Simulation summary

## KH2PO4 in Fdd2, (010) surface, ending in H over O and O, from the bulk band edges
r2SCAN meta-GGA results
conduction band minimum below the vacuum level: 0.64 eV

## Zn₂TiO₄ (zinc orthotitanate) in Imma, (101) surface, half a layer of Zn termination above Zn and 4 O, from the bulk band edges
r2SCAN meta-GGA results
conduction band minimum below the vacuum level: 2.96 eV

## cubic indium arsenide in F4̄3m, (100) surface, half a layer of In termination above As, from the bulk band edges
r²SCAN+rVV10 results
conduction band minimum below the vacuum level: 4.63 eV
experiment: InAs (F-43m): electron affinity = 4.9 eV

## Hg₂S₃Zn in P3m1, (112̄0) surface, Hg2S3Zn termination above Hg2S3Zn, from the bulk band edges
HSE06 hybrid DFT results
conduction band minimum below the vacuum level: 5.11 eV

## HfN₂Zn in I4₁/amd, (001) surface, N termination above ZnHf, from the bulk band edges
HSE06 hybrid DFT results
conduction band minimum below the vacuum level: 2.05 eV

## Ba3SrO4 in Cmmm, (130) surface, ending in half a plane of BaSr over O, from the bulk band edges
r2SCAN meta-GGA results
conduction band minimum below the vacuum level: 0.06 eV

## Rb2ZnI4 in P21/m, (001) surface, ending in Rb over I, from the bulk band edges
HSE06 hybrid DFT results
conduction band minimum below the vacuum level: 1.58 eV

## Ba3MnNb2O9 in P-3m1, (0001) surface, ending in half a plane of Mn over Ba, from the bulk band edges
r²SCAN+U results
conduction band minimum below the vacuum level: 1.08 eV

## MnSe₈V₄ in F4̄3m, (100) surface, 2 Se termination above 2 Se and 2 V, from the bulk band edges
r2SCAN meta-GGA results
conduction band minimum below the vacuum level: 5.15 eV

## NaGaCr2O8 in C2/m, (001) surface, ending in half a plane of Na over O, from the bulk band edges
r2SCAN meta-GGA results
conduction band minimum below the vacuum level: 3.98 eV

## Sr2InIrO6 in P21/c, (010) surface, ending in O over O, from the bulk band edges
r2SCAN meta-GGA results
conduction band minimum below the vacuum level: 4.78 eV

## AgSe₂Y in P2₁2₁2₁, (011) surface, Ag termination above Se, from the bulk band edges
r2SCAN meta-GGA results
conduction band minimum below the vacuum level: 3.90 eV

## Mg2CdTe3 in Cc, (010) surface, ending in MgCdTe2 over Mg2Te2, from the bulk band edges
r²SCAN+rVV10 results
conduction band minimum below the vacuum level: 3.61 eV

## orthorhombic calcium titanate, (100) surface, 2 O termination above Ca, from the bulk band edges
HSE06 hybrid DFT results
conduction band minimum below the vacuum level: 3.62 eV

## Ag₃FeO₈V₂ in C2/c, (001) surface, half a layer of Ag termination above O, from the bulk band edges
HSE06 hybrid DFT results
conduction band minimum below the vacuum level: 3.66 eV

## Cu2HgSiTeS3 in Cm, (110) surface, ending in half a plane of Hg over Te, from the bulk band edges
r2SCAN meta-GGA results
conduction band minimum below the vacuum level: 4.06 eV